SrLaNi2O6 [#225]; r²SCANh; volume 10.9 Å³ per atom
ganomalite-type Ca2Pb3Si3O11; r2SCAN; volume 15.2 Å³ per atom
NaBiFeTaO6 [R3]; r²SCAN+U; volume 12.3 Å³ per atom
ZnHf2S4 [#227]; r2SCAN; volume 20.1 Å³ per atom
SrNd3Te4 [R-3m]; r2SCAN; volume 33.3 Å³ per atom
CdAs2 [#98]; r2SCAN; volume 25.4 Å³ per atom
MgTi2N3 [Immm]; r2SCAN; volume 9.5 Å³ per atom
WMoB8 [P-6m2]; r2SCAN; volume 8.2 Å³ per atom
CdInPS [#156]; r2SCAN; volume 25.6 Å³ per atom
Mg3BiN [#194]; r2SCAN; volume 18.9 Å³ per atom
AgCuSiTe3 [#9]; r2SCAN; volume 28.1 Å³ per atom
La3YO6 [#148]; HSE06; volume 17.4 Å³ per atom
Ca2TiTa2N5 [#160]; r2SCAN; volume 11.5 Å³ per atom
ScAsS [#12]; r2SCAN; volume 19.8 Å³ per atom
Sc2TeSe [#160]; r2SCAN; volume 22.7 Å³ per atom
MgZn2O3 [#44]; r2SCAN; volume 11.8 Å³ per atom
Ni2VO4F [#14]; r²SCAN+U; volume 12.7 Å³ per atom
GaAlSi2As2 [#186]; r²SCAN+rVV10; volume 21.8 Å³ per atom
LaBiTc2O10 [#1]; r2SCAN; volume 15.7 Å³ per atom
Nd2Cd3Zn3Ge3 [#189]; r2SCAN; volume 20.5 Å³ per atom
Zr2TaNb6Pb [P4/mmm]; PBEsol; volume 19.0 Å³ per atom
Cs2PbGe [#110]; r²SCAN+rVV10; volume 42.4 Å³ per atom
UNi3 [#194]; r2SCAN; volume 13.9 Å³ per atom
Fe3Rh [#225]; r2SCAN; volume 12.6 Å³ per atom
Cu2MgGeTe4 [#121]; HSE06; volume 28.6 Å³ per atom
Cu3TaTe2Se2 [#216]; HSE06; volume 25.6 Å³ per atom
AgScV2Te4 [P21/m]; HSE06; volume 25.8 Å³ per atom
stumpflite (PtSb); r2SCAN; volume 20.9 Å³ per atom [lab value: volume = 20.10 Å³/atom (diffraction)]
NaBi3 [#47]; r²SCAN+rVV10; volume 31.2 Å³ per atom
CaNiCo2O6 [#162]; r²SCAN+rVV10; volume 11.1 Å³ per atom
ZrTi3O8 [#21]; HSE06; volume 12.0 Å³ per atom
Pd3CuZn2 [#123]; r2SCAN; volume 13.6 Å³ per atom